Computed values

When GeSi₅ (No. 44) (+3% [001] uniaxial strain) is calculated with DFT-PBE, the lowest zone-center optical phonon frequency (negative if imaginary) is 119.3 cm-1. We ran DFT-PBE on Hf₂ZrNbO₈ (No. 25) (-1.5% [100] uniaxial strain) (remark: doubtful) and found that its electronic DOS in a window of about ±0.4 eV centered on the Fermi energy is 0.261 states/eV per atom. We ran r2SCAN+D3(BJ)-ATM on trigonal tellurium (No. 152) (under biaxial strain of +1.6% in the (0001) plane) (remark: without LO-TO splitting) and found that its highest Γ-point phonon frequency is 143 cm-1. In experiments on unstrained Te (crystalline tellurium, P3121), the highest zone-centre phonon is 142 cm⁻¹ (Raman scattering). We ran MACE-MPA-0 (machine-learned potential) on HfZr2TiSe8 (P-42m) and found that its lowest zone-center optical phonon frequency (negative if imaginary) is 50.19 cm-1. We ran DFT-PBE on Dy₄MnAl₁₂ (No. 229) and found that its E_form is -0.42 eV per atom. We ran SCAN on Ag₂InTaO₅ (No. 99) (pressure: 5 GPa) and found that its calculated VBM–CBM gap is 0.00 eV. When PbAl₂HfO₆ (No. 121) is calculated with SevenNet-l3i5 (machine-learned potential), the volume per atom is 10.5 Å^3/atom. When Ge₈Se₃Te₅ (No. 8) ((001) plane strained biaxially by +3%, remaining dimensions unchanged) is calculated with HSE06@PBE, the calculated VBM–CBM gap is 0.53 eV.